First-principles data

We ran GFN1-xTB (tight binding) on ordered Ga$_{0.75}$Al$_{0.25}$N (space group P$\bar{4}$3m) (ε$_{biax}$ = +0.8% in the (001) plane) and found that its ΔE vs. the undeformed cell is 0.744 meV atom⁻¹ and its ⟨σ$_∥$⟩ (tension positive) is 1.160 GPa. When MgSiN$_2$ (magnesium silicon nitride) (space group R3m) (ε$_{biax}$ = -3% in the (0001) plane) is calculated with rSCAN, the m$_e$* is 0.40 mₑ. When NbP (niobium monophosphide) (space group Fm$\bar{3}$m) is calculated with DFT (PBE), the density of electronic states g(E) within roughly 0.2 eV on either side of the Fermi level is 0.734 states/eV per atom. We ran DFT (PBE) on Ba$_2$ZrVS$_6$ (space group P$\bar{3}$m1) and found that its unit-cell parameter a is 6.866 Å, its c-axis length is 5.912 Å, its crystallographic density D$_x$ is 4.191 g/cc, its average nearest-neighbor distance is 2.611 Å, its shortest center-to-vertex distance in the S coordination polyhedron is 2.410 Å and its longest S–neighbour distance in the first coordination sphere is 2.542 Å. When β-germanium(IV) nitride (ε$_{biax}$ = +1% in the (0001) plane) is calculated with DFT (PBE), the calculated E$_g$^dir is 1.951 eV. When AgY$_2$Zn$_8$In (space group Pmmm) is calculated with DFT (PBE), the cell volume per atom is 19 Å³ per atom. When Zr$_{10}$CrSb$_5$ (space group I422) (+1% strain applied along the [110] axis) is calculated with DFT (PBEsol), the density of electronic states g(E) within roughly 0.4 eV on either side of the Fermi level is 0.842 states/eV per atom, the ΔE vs. the undeformed cell is 1.269 meV atom⁻¹ and the uniaxial stress (+ tensile, − compressive) is 1.985 GPa. When alpha-Ga2O3 (space group R-3c) (-1.2% biaxial strain in the (0001) plane) is calculated with r2SCAN meta-GGA, the lowest Γ-point phonon frequency excluding acoustic modes (imaginary reported as negative) is 161.2 cm^-1, the orientationally averaged electronic relative permittivity ε$_r$,∞ is 3.954, the polarization-averaged long-wavelength refractive index is 1.988 and the birefringence (n$_e$ − n$_o$) is -0.013. Measurements on Ga2O3 (R-3c) find a refractive index of 2.01 (film, 269 nm, at 633 nm, spectroscopic ellipsometry). Measurements on unstrained Ga2O3 (α, corundum, R-3c) find an electronic permittivity of 3.69.